Calculated properties

Zn2HfSnO6 (P2_1/c) / GGA-PBEsol / CBM effective mass 0.27 m_e
Cd3SnS2Te2 (P3m1), at 6 GPa / HSE06 hybrid DFT / theoretical VBM–CBM gap 0.7 eV
ScAuAg (I4mm) / PET-OMat-S (machine-learned potential) / C44 52.26 GPa / Poisson's ratio (Voigt–Reuss–Hill average) 0.315
ReRh2 (Cmcm) / vdW-DF-cx / V/N 14 A^3/atom
Pb2Zn3Se3Te2 (R3m) / r2SCAN meta-GGA / harmonic mean of the directional hole effective masses 0.348 m_e
CdTlF6 (P-1) / BEEF-vdW / V/N 17 A^3/atom
AgAl2O3Br (Cm) / HSE06 hybrid DFT / Debye temperature ΘD from the average sound velocity 297.6 K
NaAg3TiS4 (P-43m) / DD-r²SCANH / theoretical VBM–CBM gap 3.0 eV
ScZrRuRh (F-43m) / HSE06 hybrid DFT / C44 73.75 GPa / Poisson's ratio (Voigt–Reuss–Hill average) 0.292 / longitudinal sound speed in the polycrystalline material 5.875 km/s / aggregate shear-wave velocity VS 3.183 km/s / Debye temperature ΘD from the average sound velocity 412.7 K
HgZn4Te5 (R3m), at 1.5 GPa / Stillinger-Weber (force field) / V/N 29 A^3/atom
ZrTiSi (P-62m) / GGA-PBEsol / frequency of the lowest Γ-point optical mode (negative values denote imaginary frequencies) 163.3 1/cm / basal-plane ρe-ph at 300 K 75.44 μΩ cm / phonon contribution to the c-axis resistivity at 300 K 17.90 μΩ cm / electron-phonon coupling parameter 0.210 / electronic mean free path ℓ at 300 K 6.662 nm
AuAg3 (I4/mmm), -3% biaxial strain in (001), no Poisson relaxation / HSE06 hybrid DFT / frequency of the lowest Γ-point optical mode (negative values denote imaginary frequencies) 100.8 1/cm
LuYTa2O8 (P2) / r²SCAN+rVV10 / harmonic mean of the directional hole effective masses 1.897 m_e
La2LuO3 (P-3m1) / GGA-PBEsol / V/N 15 A^3/atom
K2PbCl6 (P-3m1) / HSE06 hybrid DFT / mass per unit volume 2.895 g/cm^3 / mean nearest-neighbour (NN) spacing 2.707 Å / lattice constant a 7.216 Å / unit cell dimension c 6.336 Å / average K-site bond length (12 nearest neighbors) 3.707 Å
PbSn2ZnS4 (Cm), +3% biaxial strain in the (100) plane / r²SCAN+SOC / V/N 26 A^3/atom
TaZr2Mo5 (I4/mmm) / HSE06 hybrid DFT / frequency of the lowest Γ-point optical mode (negative values denote imaginary frequencies) 91.12 1/cm
ordered WZrS3.5Se0.5 (P3m1) / GFN1-xTB (tight binding) (remark: doubtful: it relaxed to a cell whose proportions differ from the given one's by over 8%; without LO-TO splitting) / highest optical phonon frequency at Γ 390 1/cm
W2SnS4Se2 (P3m1) / r2SCAN meta-GGA / density of states within about 0.2 eV of the Fermi energy 0.171 states/eV per atom
ScNbO4 (C2/m), with the lattice vectors of AlNbO4 / HSE06 hybrid DFT / theoretical VBM–CBM gap 5.1 eV [measured: unstrained ScNbO4 (monoclinic wolframite-type, P2/c): band gap = 4.8 eV (powder, UV-vis diffuse reflectance)]
NaIrS2 (P-3m1) / rev-vdW-DF2 / harmonic mean of the directional hole effective masses 0.917 m_e
Ba3GaO (Pm-3m) / TPSS / density of states within about 0.2 eV of the Fermi energy 0.976 states/eV per atom
WFe3 (Pm-3m) / rev-vdW-DF2 / density of states within about 0.2 eV of the Fermi energy 1.094 states/eV per atom / Fermi velocity averaged over the Fermi surface 3.038 10⁵ m/s / electron spin polarization in an energy window around EF -44.92 % / largest local magnetic moment (spin contribution) 0.657 μB
Ti3Pt2Au (P4/mmm), with the lattice vectors of Sc3Pt2Au / r2SCAN meta-GGA / density of states within about 0.2 eV of the Fermi energy 1.110 states/eV per atom / electron spin polarization in an energy window around EF 42.51 % / largest local magnetic moment (spin contribution) 1.103 μB